{"formula": "B1 PbTe", "measured": "Poisson's ratio = 0.28 (rock salt, ultrasonic sound velocity), longitudinal speed of sound = 2900 m/s (NaCl type), transverse speed of sound = 1610 m/s (rock-salt, ultrasonic), Debye temperature = 130 K (rock salt, 300 K)", "xc": "r2SCAN+rVV10", "Poisson's ratio (Hill)": 0.252, "polycrystalline P-wave velocity [km s⁻¹]": 3.148, "polycrystalline transverse sound velocity [km s⁻¹]": 1.812, "θ_D^el [K]": 184.4}
{"formula": "Mg2Si", "sg": "Fm-3m, #225", "measured": "Poisson's ratio = 0.18, Debye temperature = 398 K", "xc": "DFT-LDA", "Poisson's ratio (Hill)": 0.193, "polycrystalline P-wave velocity [km s⁻¹]": 7.689, "polycrystalline transverse sound velocity [km s⁻¹]": 4.744, "θ_D^el [K]": 566.4}
{"formula": "LuB6", "sg": "Pm-3m, #221", "xc": "GGA-PBEsol", "Poisson's ratio (Hill)": 0.356}
{"formula": "zinc-blende GaBi", "xc": "GGA-PBE", "Poisson's ratio (Hill)": 0.264, "polycrystalline P-wave velocity [km s⁻¹]": 3.031, "polycrystalline transverse sound velocity [km s⁻¹]": 1.717, "θ_D^el [K]": 175.6}
{"formula": "B2 YZn", "sg": "Pm-3m, #221", "measured": "Debye temperature = 307 K (from the elastic constants, on a single crystal)", "xc": "GGA-PBE", "Poisson's ratio (Hill)": 0.271, "polycrystalline P-wave velocity [km s⁻¹]": 4.175, "polycrystalline transverse sound velocity [km s⁻¹]": 2.340, "θ_D^el [K]": 273.7}
{"formula": "3C-SiC", "sg": "F-43m", "measured": "Poisson's ratio = 0.21 (beta, polycrystal, 298 K, CVD), microindentation hardness = 2500 kgf/mm² (β, cubic), longitudinal speed of sound = 11.2 km/s (cubic), Debye temperature = 1200 K (3C, quoted as acoustic-phonon Debye temperature, approximate); SiC (phase not stated): transverse speed of sound = 7640 m/s (ceramic, density 3.1 g/cm3, acoustic microscopy pulse echo)", "xc": "GGA-PBE", "Poisson's ratio (Hill)": 0.164, "hardness (Vickers, empirical estimate) [GPa]": 27.92, "polycrystalline P-wave velocity [km s⁻¹]": 12.07, "polycrystalline transverse sound velocity [km s⁻¹]": 7.655, "θ_D^el [K]": 1143}
{"formula": "rock-salt TiC", "measured": "Poisson's ratio = 0.19 (face centered cubic), longitudinal speed of sound = 10.12 km/s (ceramic, ultrasonic pulse-echo), transverse speed of sound = 6.1 km/s (ceramic, 96% dense, pulse-echo ultrasonic), Debye temperature = 935 K (300 K)", "xc": "GGA-PBE", "Poisson's ratio (Hill)": 0.214, "polycrystalline P-wave velocity [km s⁻¹]": 10.05, "polycrystalline transverse sound velocity [km s⁻¹]": 6.064, "θ_D^el [K]": 920.8}
{"formula": "Ge", "measured": "Poisson's ratio = 0.278 (diamond cubic, 125 to 375 K), microindentation hardness = 7.8 GPa, longitudinal speed of sound = 5.295 km/s (cubic, 0 K), transverse speed of sound = 3.207 km/s (cubic, 0 K), Debye temperature = 362 K (value at 0 K)", "xc": "r²SCAN", "Poisson's ratio (Hill)": 0.199, "hardness (Vickers, empirical estimate) [GPa]": 8.295, "polycrystalline P-wave velocity [km s⁻¹]": 5.271, "polycrystalline transverse sound velocity [km s⁻¹]": 3.230, "θ_D^el [K]": 373.8}